Computed values

* Ca3Ag4Si3 (Immm): DFT-r2SCAN energy of formation -0.3 eV/atom
* In4FeSi5 (C2/m, No. 12): DFT-r2SCAN energy of formation 0.0 eV/atom
* ScTeI7 (P-1): r2SCAN+rVV10 volume 40 Å³/atom
* vanadium(IV) oxide (Pmn21, No. 31): r2SCAN+U energy above competing phases 8 meV/atom
* V7Si4Se18 (C2/m, No. 12): r2SCAN+rVV10 energy of formation -0.8 eV/atom
* TiV2S7 (P21/m): r2SCAN+rVV10 energy of formation -1.1 eV/atom
* GaMnLiF6 (P321, No. 150): DFT-HSE06 calculated least direct gap 5.43 eV, density 3.95 g/cm³, energy above competing phases -16 meV/atom
* WVScO7 (C2/m, No. 12): r2SCAN+rVV10 net moment 0.0 μB/atom
* ScMoN2 (P63mc): DFT-r2SCAN volume 11 Å³/atom
* SnCo8 (I4/mmm, No. 139): DFT-PBEsol largest atomic moment 1.46 μB, magnetisation 1.28 T, size of the spin polarisation at Fermi level 59 %, lead of parallel spins over the best other order 81 meV per magnetic atom
* NiZnLa2S5 (Ima2, No. 46): r2SCAN+rVV10 volume 22 Å³/atom
* NiWO4 (I41md): r2SCAN+U bulk modulus 197 GPa; vs experimental value: NiWO4 (monoclinic wolframite, P2/c): bulk modulus 137 GPa (powder, high-pressure synchrotron XRD)
* Ga2Pt3As (Pnma, No. 62): DFT-r2SCAN net moment 0.0 μB/atom
* TcTiO4 (P21/c, No. 14): r2SCAN+U volume 11 Å³/atom
* MgCa2Li9OF13 (I4/mmm, No. 139): DFT-r2SCAN energy of formation -3.4 eV/atom
* B2 rubidium bromide: r2SCAN+rVV10 energy of formation -2.0 eV/atom; vs experimental value: RbBr (cubic, Fm-3m): formation enthalpy -394.6 kJ/mol (298 K)